According to DFT-r2SCAN, Ra<sub>2</sub>Mn<sub>3</sub>Bi<sub>2</sub>O<sub>2</sub> (I4/mmm, no. 139) has a formation enthalpy of -1.28 eV per atom. At the r2SCAN+U level, TlNpO(PO<sub>4</sub>) (C2/c, no. 15) shows a Tl 6s orbital occupancy per atom of 1.8, a thallium 6s band centre (filled states only, valence band top at zero) of -3.41 eV, a Tl 6p orbital occupancy per atom of 0.5, a thallium 6p band centre (filled states only, valence band top at zero) of -3.84 eV, a Np 6d orbital occupancy per atom of 1.4 and a neptunium 6d band centre (filled states only, valence band top at zero) of -4.68 eV. According to r2SCAN+rVV10, PdIrSe<sub>6</sub> (P-1, no. 2) has a Pd 4d orbital occupancy per atom of 9.0, a palladium 4d band centre (filled states only, valence band top at zero) of -2.76 eV, an Ir 5d orbital occupancy per atom of 7.6, an iridium 5d band centre (filled states only, valence band top at zero) of -3.23 eV, a Se 4p orbital occupancy per atom of 4.2 and a selenium 4p band centre (filled states only, valence band top at zero) of -3.63 eV. At the DFT-r2SCAN level, CoPt<sub>3</sub> (Pmmm, no. 47) shows an ε<sub>1</sub> at 633 nm of -16 and an imaginary part of the dielectric constant at a wavelength of 633 nm of 28. According to DFT-r2SCAN, NiRh<sub>14</sub>Zn (Amm2, no. 38) has a largest spin magnetic moment in an atom-centered sphere of 0.86 μB. According to DFT-r2SCAN, La<sub>2</sub>Rh<sub>4</sub>GaGe<sub>3</sub> (P-4m2, no. 115) has a calculated electronic band gap of 0.00 eV. According to r2SCAN + SOC, AlTiTaO<sub>6</sub> (P-31c, no. 163) has a spin splitting ΔE<sub>VB</sub> of 0.00 meV, a spin-splitting coefficient α<sub>VB</sub> of 0.00 eV Å, a conduction-band spin splitting Δ<sub>c</sub> of 0.00 meV and a CB spin-splitting coefficient α of 0.00 eV Å. At the DFT-r2SCAN level, CaPt<sub>5</sub> (P6/mmm, no. 191) (remark: metallic, and in good metals electrons carry most of the heat) shows an electronic thermal conductivity from the Wiedemann–Franz law at 300 K of 42 W/(m·K), a Pugh ratio (K/G) of 2.37, a longitudinal elastic wave velocity (v<sub>l</sub>) of 4.33 km s⁻¹, a transverse acoustic velocity of 2.25 km s⁻¹, a Debye sound velocity v<sub>D</sub> of 2.52 km s⁻¹, a θ<sub>D</sub> of 285 K and a κ<sub>ph</sub>,min of 0.71 W/(m·K). According to r2SCAN+rVV10, the Mössbauer signal from 121Sb nuclei in CoSb<sub>2</sub>O<sub>3</sub>Br<sub>2</sub> (P-1, no. 2) has a ⟨δ⟩ relative to InSb of -4.76 mm/s. At the DFT-r2SCAN level, ScSb<sub>2</sub> (Pnma, no. 62) shows an absorption cross section per unit volume of a small sphere in water from 400 to 700 nm of 10 μm²/μm³ and an absorption cross section per unit volume of a small sphere in water from 700 to 1350 nm of 4.3 μm²/μm³. At the r2SCAN+U level, TlCuScF<sub>6</sub> (C2, no. 5) shows a Tl 6s orbital occupancy per atom of 1.9, a thallium 6s band centre (filled states only, valence band top at zero) of -1.35 eV, a Tl 6p orbital occupancy per atom of 0.3, a thallium 6p band centre (filled states only, valence band top at zero) of -3.07 eV, a Cu 3d orbital occupancy per atom of 9.1 and a copper 3d band centre (filled states only, valence band top at zero) of -3.01 eV. At the DFT-r2SCAN level, Sr3Al2HfO9 (P-3m1) shows a logarithmic derivative of the magnetic moment with respect to volume of 0.22 and a bulk modulus of 164 GPa. At the DFT-r2SCAN level, Ag<sub>3</sub>(NO<sub>3</sub>)<sub>2</sub>(N<sub>3</sub>) (Cmc2<sub>1</sub>, no. 36) shows a N–N nearest-neighbor distance of 1.18 Å, a N–O nearest-neighbor distance of 1.24 Å, an Ag–N nearest-neighbor distance of 2.23 Å and an Ag–O nearest-neighbor distance of 2.33 Å. At the DFT-r2SCAN level, La<sub>2</sub>Rh<sub>3</sub>CuGe<sub>4</sub> (P-4m2, no. 115) shows a Rh–Ge nearest-neighbor distance of 2.46 Å, a Cu–Ge nearest-neighbor distance of 2.51 Å and a La–Ge nearest-neighbor distance of 3.28 Å. According to r2SCAN+rVV10, Lu<sub>2</sub>MgSe<sub>4</sub> (Fd-3m, no. 227) has an average net Bader charge per Lu atom of 1.93 e, an average net Bader charge per Mg atom of 1.66 e and an average net Bader charge per Se atom of -1.38 e. At the DFT-HSE06 level, cubic CaTa<sub>2</sub>O<sub>6</sub> shows a calculated smallest direct gap of 3.99 eV, a calculated band gap including spin-orbit coupling of 3.87 eV and a calculated E<sub>g</sub>^dir (with SOC) of 3.87 eV. In the lab, CaTa2O6 (phase not stated) shows a band gap of 4.0 eV. According to DFT-r2SCAN, B2 TiFe has a formation enthalpy of -0.23 eV per atom. Measurements on it find a formation enthalpy of -45 kJ/mol (298 K, solution calorimetry in liquid Al). At the DFT-r2SCAN level, La<sub>12</sub>Ni<sub>6</sub>Sb (Im-3, no. 204) shows a CIE L* of 77, a CIELAB a* (+ red, − green) of 1, a b* value of 3 and a chroma C* of 3. At the r2SCAN+rVV10 shifted to the HSE06 gap level, GdScH<sub>2</sub>Cl<sub>4</sub> (P-6m2, no. 187) shows an absorption threshold for vertical transitions at α = 1 μm⁻¹ of 4.21 eV, a calculated energy difference ΔE (absorption onset minus band gap) of 0.00 eV, an absorption threshold for vertical transitions at α = 10 μm⁻¹ of 4.22 eV, an α<sub>direct</sub> at λ = 589 nm of 0.00 per μm and an ideal PCE at 0.5 μm absorber thickness (direct transitions only) of 0.0 %. At the DFT-r2SCAN level, SnNb6S8 (P-3) shows a worst-axis ρ<sub>0λ</sub> of 599 ×10⁻¹⁶ Ω m². At the DFT-HSE06 level, Ge2Te3 (P-31m) shows a calculated band gap including spin-orbit coupling of 0.00 eV. At the DFT-r2SCAN level, monoclinic Sr2Cu2US5 (strontium copper uranium sulfide) (C2/m) shows a site-projected magnetic moment of U of 1.93 μB. According to DFT-r2SCAN, BaGaPaO<sub>5</sub> (C2/c, no. 15) has a Ba 5p orbital occupancy per atom of 5.9, a barium 5p band centre (filled states only, valence band top at zero) of -10.24 eV, a Ga 4s orbital occupancy per atom of 0.5, a gallium 4s band centre (filled states only, valence band top at zero) of -5.23 eV, a Ga 4p orbital occupancy per atom of 0.8 and a gallium 4p band centre (filled states only, valence band top at zero) of -2.75 eV. According to DFT-r2SCAN, Ca<sub>2</sub>YPt<sub>2</sub> (P4/mbm, no. 127) has a CIE L* of 75, a CIELAB a* (+ red, − green) of 4, a b* value of 4 and a chroma C* of 6. At the DFT-r2SCAN level, Fe<sub>7</sub>B<sub>3</sub> (P6<sub>3</sub>mc, no. 186) shows a G of 96.0 GPa, a Young's modulus E of 251 GPa, a Poisson's ratio of 0.30, a crystallographic density D<sub>x</sub> of 7.35 g/cc, a bulk modulus of 213 GPa and a universal anisotropy index A^U of 0.05. According to r2SCAN+rVV10, Cs2NaNdI6 (Fm-3m) has an electron band mass of 1.30 mₑ. According to DFT-r2SCAN, Sc<sub>4</sub>Np<sub>4</sub>O<sub>11</sub> (Pm, no. 6) has a magnetization M of 0.00 μB per atom. According to r2SCAN shifted to the HSE06 gap, ordered LiI<sub>0.25</sub>Cl<sub>0.75</sub> (Pmn2<sub>1</sub>, no. 31) has a refractive index at 589 nm for light polarized along a of 1.68, an index of refraction along b at a wavelength of 589 nm of 1.69 and a c-axis refractive index at 589 nm of 1.70. At the DFT-r2SCAN level, YMg<sub>2</sub>Cu<sub>4</sub> (I4/mmm, no. 139) shows a bare conduction-electron plasma energy E<sub>p</sub> of 5.65 eV, a minimum unscreened ħω_p over polarizations of 5.55 eV, a position of the lowest plasmon resonance of 12.19 eV, a plasmonic figure of merit −ε′/ε″ at 633 nm of 1.1, a solar energy absorption of an opaque layer of 30 % and a daylight transmission at 10 nm thickness of 35 %. At the DFT-r2SCAN level, LaAu<sub>2</sub>Al<sub>4</sub>Ge (P4/nmm, no. 129) shows an intraband plasma frequency of 4.10 eV, a v<sub>F</sub>,rms of 7.94 ×10⁵ m/s, a ρ<sub>0</sub> × λ of 25.3 ×10⁻¹⁶ Ω m², a minimum plasma energy ħω_p of 3.01 eV, a highest plasma frequency ω<sub>p</sub> in any direction of 4.54 eV and a product of resistivity and electron mean free path along the most favourable axis of 21.4 ×10⁻¹⁶ Ω m². At the r2SCAN+rVV10 level, CaLa<sub>2</sub>O<sub>2</sub> (I4/mmm, no. 139) shows a C<sub>11</sub> of 85.6 GPa, a C<sub>12</sub> of 14.9 GPa, a C<sub>13</sub> of 18.2 GPa, a C<sub>33</sub> of 30.6 GPa, a C<sub>44</sub> of 14.8 GPa and a C<sub>66</sub> of 34.3 GPa. According to r2SCAN+U+rVV10, RbTl<sub>3</sub>Cr<sub>2</sub>Cl<sub>9</sub> (P-3m1, no. 164) has an electron band mass of 1.20 mₑ.